| Crystal | Symmetry | System | Method | Remark | Result | experimental value |
|---|---|---|---|---|---|---|
| BaPI | Cc | -2.4% (100) biaxial strain | SevenNet-l3i5 (machine-learned potential) | doubtful: it relaxed to a cell whose proportions differ from the given one's by over 8% | volume 36.9 Å³/atom | - |
| Ta2Mo2CN3 | C2/m | - | DFT (PBE) | - | volume 10.4 Å³/atom | - |
| TiGaO3 | R3c | keeping the TiInO3 lattice | DFT (PBEsol) | - | net moment 0.17 μB/atom | - |
| ZrHf2S4Se2 | P3m1 | - | PBE+D3(BJ) | - | volume 22.5 Å³/atom | - |
| WMoS2Se2 | P-6m2 | -3% biaxial strain in the (0001) plane | PBE+D3(BJ) | - | volume 17.6 Å³/atom | - |
| Mg8S7Se | P3m1 | +1% strain along [1-100], no Poisson relaxation | r2SCAN meta-GGA | - | calculated band gap 3.19 eV | - |
| HgCuAl2O4 | P-6m2 | - | DFT (PBE) | - | density 6.864 g/cm³; mean distance to the nearest neighbour 1.957 Å; lattice constant a 2.903 Å; lattice constant c 12.66 Å; mean distance from the Hg site to its 2 nearest neighbours 2.565 Å | - |
| BaSrHf2O6 | P4/mmm | ordered P4/mmm structure with 67% unlike-atom pairs | HSE06@PBE | - | calculated band gap 5.45 eV | - |
| Sn3Si5 | Pm | - | DFT (PBEsol) | - | volume 24.9 Å³/atom | - |
| InWO3 | Pm-3m | started as R3c | LAK | doubtful: it includes the strain energy of another functional's geometry | energy of formation -1.71 eV/atom | - |
| FePd2Pt | Pmmm | keeping the FeCo2Pt lattice | DFT (PBEsol) | - | mean distance to the nearest neighbour 2.512 Å; mean distance from the Pd site to its 12 nearest neighbours 2.565 Å | - |
| BiSbSeTe2 | Imm2 | - | PET-OMat-S (machine-learned potential) | - | volume 32.1 Å³/atom | - |
| InGa2Al3N6 | Cm | at a pressure of 8 GPa | r2SCAN meta-GGA | - | mean electron mass 0.25 m_e | - |
| CrNbN2 | P-6m2 | - | optB88-vdW | - | density of states within about 0.2 eV of the Fermi level 0.662 states/eV per atom; mean Fermi velocity 2.134 10⁵ m/s; spin polarisation near the Fermi level 61.06 %; largest spin moment on one atom 0.715 μB | - |
| MoWN2 | P-3m1 | -2.4% uniaxial strain along [0001] | DFT (PBE) | - | density of states within about 0.2 eV of the Fermi level 0.429 states/eV per atom; mean Fermi velocity 7.289 10⁵ m/s; energy relative to the unstrained cell 11.59 meV/atom; uniaxial stress, positive in tension -15.47 GPa | - |
| ScInNb2O8 | P2 | sheared by +4.5% between the [001] and [010] axes | MACE-MPA-0 (machine-learned potential) | - | energy relative to the unstrained cell 4.656 meV/atom; shear stress 2.650 GPa | - |
| PdInAl | F-43m | - | SevenNet-0 (machine-learned potential) | - | energy of formation -0.50 eV/atom | - |
| TaNbN2 | Imm2 | -3% biaxial strain in the (100) plane, other dimensions held | PW91 | - | density of states within about 0.2 eV of the Fermi level 0.076 states/eV per atom; energy relative to the unstrained cell 55.18 meV/atom; mean in-plane stress, positive in tension -28.64 GPa | - |
| PtPdSi | Amm2 | +0.8% (001) biaxial strain | PET-MAD-S 1.6 (machine-learned potential) | - | energy relative to the unstrained cell 0.913 meV/atom; mean in-plane stress, positive in tension 1.284 GPa | - |
| MoFe2B4 | Immm | under uniaxial strain of -1.5% in the [001] direction | MACE-MPA-0 (machine-learned potential) | - | volume 8.1 Å³/atom | unstrained MoFe2B4 (Immm): volume = 8.47 Å³/atom (diffraction) |
| MgCdF4 | Cmmm | +3% biaxial strain in the (010) plane, other dimensions held | HSE06 hybrid DFT | - | calculated band gap 6.13 eV | - |
| Nb3Mo4 | C2/m | - | DFT (PBEsol) | - | density of states within about 0.2 eV of the Fermi level 0.536 states/eV per atom | - |
| copper (Cu) | - | - | DFT (PBEsol) | - | bulk modulus 177 GPa | bulk modulus = 138 GPa (fcc) |
| PrNi2Si2 | I4/mmm | - | RPBE+U | doubtful: the cell isn't fully relaxed | volume 15.6 Å³/atom | volume = 15.77 Å³/atom (diffraction) |